{"compound": "PtSeTe(11-20)", "space_group": "P3m1", "system": "7.8 Å thick film", "method": "DFT (PBE)", "surface energy [J/m2]": 0.8}
{"compound": "Ba2ZrSnO6 (barium zirconium tin oxide)", "space_group": "P4/mmm", "system": "Nb on the Zr site, 1 out of 4", "method": "LAK", "remark": "doubtful", "calculated widest gap near the Fermi level [eV]": 3.053, "measured": "undoped BaZr0.5Sn0.5O3 (alloy, Pm-3m): band gap = 4.2 eV (UV-vis diffuse reflectance at room temperature)"}
{"compound": "Sc3Al2N5 (scandium aluminum nitride)", "space_group": "C2/m", "system": "(100) surface plane, 4.4 Å thick film", "method": "PET-OMAD-S (machine-learned potential)", "surface energy [J/m2]": 3.2}
{"compound": "NiCu2", "space_group": "Fm-3m", "system": "Mn substituting for Ni, 1 in 8", "method": "AM05", "remark": "doubtful: the moment doesn't fit the electron count, so bands are partly filled on this k-mesh", "net spin moment of the cell [μB]": 3.763, "largest spin moment on one atom [μB]": 3.473}
{"compound": "FeCoNi intermetallic", "space_group": "P3m1", "system": "(11-20) surface plane, 3.8 Å thick film", "method": "PET-OMat-S (machine-learned potential)", "surface energy [J/m2]": 2.4}
{"compound": "SrPd3Pt2 intermetallic", "space_group": "Cmmm", "method": "DFT (PBE)", "formation energy [eV/atom]": -0.5}
{"compound": "Al2CO(11-20)", "space_group": "P-6m2", "system": "5.2 Å thick film", "method": "DFT (PBE)", "electron affinity [eV]": 2.8}
{"compound": "WTe2 (tungsten telluride)", "system": "Sb on the W site in a sheet, 1 out of 12", "method": "r²SCAN+rVV10", "largest spin moment on one atom [μB]": 0.117}
{"compound": "PdPtF6 (palladium platinum fluoride)", "space_group": "R-3", "method": "DFT (PBE)", "lattice constant a [Å]": 5.265, "lattice constant c [Å]": 14.41, "density [g/cm³]": 5.985, "mean distance to the nearest neighbour [Å]": 2.011, "shortest distance between two atoms [Å]": 1.993, "measured": "a = 5.038, c = 14.316 Å (single crystal, X-ray diffraction)"}
{"compound": "A15 V3Si", "method": "DFT (r2SCAN)", "density of states within about 0.4 eV of the Fermi level [states/eV per atom]": 1.186}
{"compound": "antifluorite Mg2Ge", "system": "neutral Ge on the Mg site, Mg-rich environment, 24 atoms per supercell", "method": "PBE+D3(BJ)", "remark": "doubtful: it includes the strain energy of another functional's geometry", "formation energy [eV]": 2.0}
{"compound": "WAl2 intermetallic", "space_group": "Cmmm", "method": "DFT (LDA)", "density of states within about 0.2 eV of the Fermi level [states/eV per atom]": 0.576}